Calculated properties

At the r²SCAN level, LiCo2GaSe4 [I-42m] shows a volume per atom of 22 Å³/atom.

At the PET-OMat-S (machine-learned potential) level, Zr2RuZn2 [I4/mmm] shows a volume per atom of 18 Å³/atom.

At the GFN1-xTB (tight binding) level, InAl3P3As [Pmm2] shows a volume per atom of 23 Å³/atom.

At the LDA level, Ti2ZrS4Se2 [P3m1] (+1% biaxial strain in the (0001) plane) shows a volume per atom of 20 Å³/atom.

In the lab, ZnTe (F-43m) shows a volume of 28.22 Å³/atom (diffraction). At the HSE level, ZnTe shows a volume per atom of 29 Å³/atom.

According to optB88-vdW, Mo4SiCN2 [Pmm2] has a volume per atom of 12 Å³/atom.

At the GGA-PBEsol level, LaNiCuGa [R3m] (-1.5% uniaxial strain along [1-100]) shows a volume per atom of 18 Å³/atom.

At the HSE level, RhPdCuAl [F-43m] (at 6 GPa) shows a volume per atom of 13 Å³/atom.

According to r²SCAN, Sc6In4GaSn [I4/mmm] has a volume per atom of 22 Å³/atom.

At the HSE level, InGa6P7 [R3m] (-1% biaxial strain in the (0001) plane) shows a volume per atom of 21 Å³/atom.

According to r²SCAN, Ca4Sc2Ga4O13 [I-42m] has a volume per atom of 16 Å³/atom.

According to GGA-PBEsol, Ag2SbAlTe4 [I-4] has a volume per atom of 33 Å³/atom.

According to r²SCAN, Ag2GaBO4 [I-4] has a volume per atom of 11 Å³/atom.

According to r²SCAN, Cs2LiAgThO4 [Cm] has a volume per atom of 19 Å³/atom.

According to GGA-PBEsol, Ta2NbSi [Ama2] has a volume per atom of 16 Å³/atom.

According to GGA-PBEsol, Ruddlesden-Popper Sr3Fe2O6 [I4/mmm] (remark: not the ground state) has a volume per atom of 13 Å³/atom.

At the GGA-PBEsol level, CdZnSeTe [Cc] shows a volume per atom of 28 Å³/atom.

Measurements on unstrained PtAl2 (Fm-3m) find a volume of 17.20 Å³/atom (diffraction). At the SevenNet-l3i5 (machine-learned potential) level, CaF2-type PtAl2 (-1.2% uniaxial strain along [111]) shows a volume per atom of 17 Å³/atom.

According to GGA-PBEsol, Zn2LaInSi [I4mm] has a volume per atom of 20 Å³/atom.

At the r²SCAN level, ordered AlAs0.75Sb0.25 [P3m1] shows a volume per atom of 24 Å³/atom.

According to r²SCAN, Ti3C2Ge MAX phase has a volume per atom of 12 Å³/atom.

At the GGA-PBEsol level, ScHf2Ir3 [P4/mmm] shows a volume per atom of 17 Å³/atom.

At the PET-OMat-S (machine-learned potential) level, SrGeS2 [R-3m] shows a volume per atom of 24 Å³/atom.

At the r²SCAN level, Ti3N [R-3c] shows a volume per atom of 14 Å³/atom.